Calculated properties

DFT-PBEsol gives Li4Cl3Br (space group C2/m) a Debye temperature from elastic constants of 372.9 K.
In experiments on Si (Fd-3m), the volume is 20.02 Å³/atom (diffraction). GFN1-xTB (tight binding) gives beta-tin silicon a volume per atom of 16.8 Å3/atom.
DFT-PBEsol predicts that the (010) face of WSiC2 (space group Pmn2_1) (6.6 Å film) has an E_vac − E_F of 4.49 eV.
DFT-PBEsol gives the (010) face of PtRhO4 (space group Cmmm) (12.8 Å film) a surface energy γ of 1.08 J/m^2.
revPBE gives Al2V3TiC2 (space group P3m1) (remark: doubtful: it includes the strain energy of another functional's geometry) a ΔE_f of -0.60 eV atom⁻¹.
DFT-PBEsol predicts that the (110) surface of half-Heusler ScPdSb (space group F-43m) (6.7 Å film) has a surface energy γ of 1.42 J/m^2.
SevenNet-0 (machine-learned potential) gives Co2MoTa (space group Pmmm) a ΔE_f of -0.05 eV atom⁻¹.
PBE+D3(BJ) gives a sheet of LaYC2I2 (space group Cm) (1 layer) a theoretical VBM–CBM gap of 0.00 eV.
DFT-PBE gives Sc6Ga2BAl3N12 (space group P31m) a CBM effective mass of 0.34 m₀.
DFT-PBEsol predicts that substitutional S on the N site (S_N) (site 2 of 2) in phenacite-type germanium(IV) nitride (12.5% S) has a cell length a of 8.425 angstrom, a c-axis lattice parameter of 3.187 angstrom, an average nearest-neighbor distance at the 3-coordinate dopant site of 2.288 angstrom and a relative change in volume per atom of 11.47 %.
DFT-PBEsol gives the (001) face of bismuth disulfide (BiS2) (space group C2/m) (22.0 Å film) a mean nearest-neighbour distance of 2.439 angstrom, a film thickness (nucleus to nucleus) of 20.73 angstrom and a closest atom–atom distance of 2.064 angstrom.
DFT-PBEsol gives substitutional Zn on the Al site (Zn_Al) in B3 aluminium phosphide (1 in 27) (remark: doubtful) a net spin magnetisation per cell of 0.000 Bohr magnetons and a largest on-site spin moment of 0.000 Bohr magnetons.
DFT-PBEsol predicts that a freestanding sheet of boron phosphide (BP) has a conduction band minimum below the vacuum level of 4.30 eV.
DFT-PBEsol predicts that InSc2N3 (space group C2/m) has an average distance from In to its 6 nearest neighbors of 2.302 angstrom.
DFT-PBE gives LiCuHf2Se5 (space group Cmcm) a CBM effective mass of 0.51 m₀.
DFT-PBEsol gives a neutral missing In atom (V_In) in Ga2InAs2Sb (space group Cm) (under -1% of biaxial strain in the (001) plane (on the ordered crystal's own axes), 30-atom cell) an average outward displacement of the defect's nearest neighbors of -0.401 angstrom and a largest displacement of a host atom of 0.572 angstrom.
PBE+D3(BJ) gives a freestanding sheet of beta-indium monoselenide (space group P6_3/mmc) (1 layer) a cleaving energy of 0.30 J/m^2.
rev-vdW-DF2 predicts that substitutional S on the Te site (S_Te) in MoWSe2Te2 (space group P-6m2) (1 in 8) has a cell length a of 3.387 angstrom, a c-axis lattice parameter of 13.60 angstrom, an average nearest-neighbor distance at the 3-coordinate dopant site of 2.404 angstrom and a relative change in volume per atom of -1.528 %.
In the lab, undoped GaCuSSe (I-42d) shows an optical gap of 1.92 eV (temperature not clearly stated, probably 77 K, absorption). HSE03 predicts that a neutral missing Se atom (V_Se) in GaCuSSe (space group Cc) (under +0.75% of biaxial strain in the (001) plane ({001} on the underlying tetragonal axes), 32-atom cell) has a theoretical maximum gap around the Fermi energy of 1.356 eV and a theoretical energy separation between the highest filled and lowest empty states of 1.356 eV.
DFT-r2SCAN gives the (11-20) face of ZrHf (space group P-6m2) (4.8 Å film) a N(E) within ~0.2 eV of E_F of 1.007 states/eV per atom.
SevenNet-0 (machine-learned potential) gives the (10-10) face of MoZrP (space group P-62m) (11.9 Å film) a surface energy γ of 1.84 J/m^2.
DFT-PBEsol predicts that a neutral missing Hf atom (V_Hf) (site 3 of 4) in ZrHf2Mg (space group Pmm2) (24-atom cell, from the pure elements) has a formation enthalpy of 2.52 eV.
PBE+D3(BJ) gives the (001) face of GaCsS2-mC16 (8.3 Å film) (remark: doubtful: it includes the strain energy of another functional's geometry) a surface energy γ of 0.48 J/m^2.
DFT-PBEsol predicts that K substituting for Cs (10-fold site) in Cs2P3 (space group Fmmm) (1 in 12) has a theoretical maximum gap around the Fermi energy of 0.695 eV and a theoretical energy separation between the highest filled and lowest empty states of 0.695 eV.
DFT-PBE gives the (11-20) face of Zn2CdSe3 (space group P3m1) (8.3 Å film) a conduction band minimum below the vacuum level of 4.12 eV.
DFT-PBE gives the (001) face of magnesium metasilicate (MgSiO3) (space group C2/m) (5.6 Å film) a surface energy γ of 1.18 J/m^2.
DFT-PBEsol predicts that the (110) face of SnZnCo2 (space group P4/mmm) (8.6 Å film) has a mean nearest-neighbour distance of 2.499 angstrom, a film thickness (nucleus to nucleus) of 7.007 angstrom and a closest atom–atom distance of 2.455 angstrom.
Experimentally, GaP0.5As0.5 (alloy, F-43m) has a smallest direct gap of 2.04 eV (polycrystal, 1e+17 carriers per cm³, 300 K, electroreflectance). HSE06@PBE gives the (100) surface of Ga2PAs (space group Pmn21) (7.9 Å film) a theoretical E_g^dir of 2.443 eV.
DFT-PBEsol gives the (110) face of SiGeC2 (space group P4/mmm) (4.2 Å film) (remark: doubtful) a N(E) within ~0.2 eV of E_F of 0.529 states/eV per atom.
DFT-PBEsol gives a neutral missing Zr atom (V_Zr) in scheelite-type zirconium orthosilicate (24-atom cell, from the pure elements) (remark: doubtful: it includes the strain energy of another functional's geometry) a formation enthalpy of 16.91 eV.
As measured, VB2 (P6/mmm) has a density of 5 g/cm³ (specific gravity). DFT-PBE gives AlB2-type vanadium diboride (space group P6/mmm) a mass per unit volume of 5.117 g/cm3, a mean nearest-neighbour distance of 1.920 angstrom and an average distance from V to its 12 nearest neighbors of 2.299 angstrom.
DFT-r2SCAN predicts that a neutral missing C atom (V_C) in Hf4CN2 (space group I4/mmm) (35-atom cell) has a N(E) within ~0.4 eV of E_F of 0.443 states/eV per atom.